In the lab, ZnTe (F-43m) shows a band gap of 2.26 eV (298 K) and a band gap of 2.2 eV (sphalerite). HSE06 predicts that zinc-blende ZnTe has a calculated minimum vertical gap between the valence and conduction bands of 2.32 eV and a calculated SOC-corrected band gap of 2.02 eV.
r2SCAN gives the scandium niobium carbide Sc3NbC3 (Pm-3m, #221) a net magnetization of 0.00 μB per atom.
the study of a defect (r2SCAN, against HSE06's band edges, with one trapped carrier's self-interaction removed) predicts that lithium incorporated on the magnesium sublattice in Mg3B2N4 (I2_13, #199) has a dopant formation energy at mid-gap of 1.94 eV.
G0W0 with spin-orbit coupling gives the strontium tantalum oxide Sr3Ta2O8 (C2/c, #15) a calculated Eg of 6.22 eV.
r2SCAN+rVV10 predicts that Bi2O2(SO3) (P1, #1) has a formation enthalpy of -1.38 eV atom⁻¹.
r2SCAN gives CsTlSr2TiNb2O10 (Cc, #9) a density of 5.90 g/cm³, a decomposition energy ΔEd (compound minus competing phases) of 0 meV per atom and a cohesive energy Ec of 6.00 eV atom⁻¹.
r2SCAN+rVV10 gives the potassium copper sulfide KCuS (Pnma, #62) a shear modulus of 5 GPa and a Young's modulus E of 13 GPa.
r2SCAN gives the (11-21) face of Mg-Be-Ga compound Mg3BeGa5 (P-62m, #189) a specific surface energy of 0.74 J/m2.
r2SCAN gives the hafnium platinum germanide HfPtGe (Pnma, #62) an incompressibility of 190 GPa.
HSE06 predicts that Rb3BaIO6 (R-3c, #167) has a calculated Eg of 3.55 eV.
r2SCAN predicts that LaYN2 (Pnma) has a formation enthalpy of -1.64 eV atom⁻¹.
HSE06 gives Rb2KHgInTeS3 (P21/c) a calculated minimum vertical gap between the valence and conduction bands of 2.41 eV and a calculated SOC-corrected band gap of 2.25 eV.
r2SCAN+rVV10 gives the (11-3) face of LiGdHg7Zn7Se8S8 (Cm, #8) a specific surface energy of 0.50 J/m2.
the study of a defect (r2SCAN+rVV10, along one configuration coordinate) gives antimony incorporated on the tellurium sublattice in Li2InGaTe2Se2 (C2, #5) a width of the acceptor-related luminescence band at room temperature of 0.32 eV and a total Huang-Rhys (HR) factor of the defect centre of 10.7.
r2SCAN+rVV10 gives the sodium bismuth scandium telluride Na2BiScTe4 (P2/m, #10) a formation enthalpy of -1.01 eV atom⁻¹.
r2SCAN gives Na2Si3O7 (P-421m) a calculated Eg of 5.36 eV.
In the lab, Bi2Te3 (R-3m) shows a volume of 33.95 Å³/atom (diffraction). r2SCAN+D4 gives the bismuth telluride Bi2Te3 (Pnma, #62) a V/N of 35.6 Å³ per atom.
HSE06 predicts that Zn8P2SeS3Br2 (P-4, #81) has a formation enthalpy of -0.75 eV atom⁻¹.
r2SCAN predicts that BaBi4Ti4O15 (Cmc21) has a V/N of 13.1 Å³ per atom.
r2SCAN gives the lutetium aluminum carbide LuAl3C3 (R3m, #160) a calculated Eg of 0.40 eV.
r2SCAN gives the yttrium aluminum chromium fluoride Y2AlCr2F15 (R-3c, #167) a maximum local magnetic moment of 2.38 Bohr magnetons, a magnetic polarization J of 0.00 T and an energy gain of the FM state over the most stable alternative spin configuration of -12 meV per magnetic atom.
r2SCAN predicts that the Ta-Ru compound TaRu3 (Pm-3m, #221) has an incompressibility of 299 GPa.
r2SCAN predicts that the (100) face of kyawthuite (BiSbO4) (C2/c, #15) (differently terminated) (remark: may be polar) has a specific surface energy of 1.69 J/m2.
r2SCAN, for its lowest face gives the V-W-In compound VW8In (I4/mmm, #139) a surface energy of 0.53 J/m2 and a Φ of 3.59 eV.
HSE06 predicts that the cesium silver aluminum fluoride Cs2AgAlF6 (Fm-3m, #225) has a V/N of 16.9 Å³ per atom.
In experiments on Sn0.1Ge0.9 (alloy, Fd-3m), the smallest direct gap is 0.53 eV (film, 59 nm, 82 K, photovoltage spectroscopy). GW (G₀W₀@HSE06) gives ordered Sn0.1Ge0.9 (P2_1, #4) (start: HSE06) a calculated Eg of 0.42 eV.
r2SCAN+U gives the beryllium nickel aluminum oxide BeNiAl4O8 (R-3m, #166) a formation enthalpy of -3.03 eV atom⁻¹.
r2SCAN+rVV10 predicts that the bismuth sulfide BiS2 (C2/m, #12) has a density of 6.29 g/cm³, a decomposition energy ΔEd (compound minus competing phases) of 11 meV per atom and a cohesive energy Ec of 3.27 eV atom⁻¹.
When MgO (periclase, Fm-3m) is measured, the refractive index is 1.74 (visible light). r2SCAN, of the electrons alone, at long wavelengths predicts that the magnesium oxide MgO (P6_3/mmc, #194) has a refractive index (RI) of 1.732 and an optical birefringence of 0.006.
r2SCAN predicts that CdIn3GeN5 (P222_1, #17) has a V/N of 14.6 Å³ per atom.
r2SCAN predicts that the (110) face of Mg-Ga compound Mg17Ga12 (I-43m, #217) has a specific surface energy of 0.65 J/m2.
r2SCAN gives the (001) surface of Ac3Cu4Si4 (Pmmn) a specific surface energy of 0.43 J/m2.